Calculated properties

Calculations on 15R-SiC with r²SCAN yield a volume of 10.3 Å³ per atom. As measured, SiC (P3m1) has a volume of 10.34 Å³/atom (diffraction). Calculations on Ba$_2$Ca$_2$GaSn (P$\bar{1}$) with HSE06 yield a volume of 38.2 Å³ per atom. With PBEsol, we obtain for Ba$_2$ReH$_7$ (Cm) a volume of 13.9 Å³ per atom. With HSE12, we obtain for Pt$_5$SiP (P4/mmm) a volume of 14.7 Å³ per atom. Calculations on ZrFe$_4$Au (F$\bar{4}$3m) (under biaxial strain of -1.5% in the (001) plane) with EAM (force field) yield a volume of 13.2 Å³ per atom. With r²SCAN, we obtain for YCuOS (R-3m) a volume of 15.4 Å³ per atom. With r²SCAN, we obtain for MgSnSiO5 (Cc) a volume of 11.9 Å³ per atom. With r²SCAN, we obtain for LaPtSn$_2$Si (I4mm) a volume of 23.0 Å³ per atom. Calculations on Nb$_2$NiSi$_2$ (Immm) with PBEsol yield a volume of 14.0 Å³ per atom. Calculations on anatase-type SnO$_2$ (I4$_1$/amd) with r²SCAN yield a volume of 13.6 Å³ per atom. Experiment gives SnO2 (P42/mnm) a volume of 11.92 Å³/atom (diffraction). With HSE06, we obtain for Ga$_2$Te$_5$ (I4/m) (uniaxial strain ∥ [100]: +2.25%) a volume of 33.4 Å³ per atom. With LDA, we obtain for KO2Cl (Cmcm) a volume of 16.2 Å³ per atom. Experimentally, it has a volume of 18.07 Å³/atom (293 K, diffraction).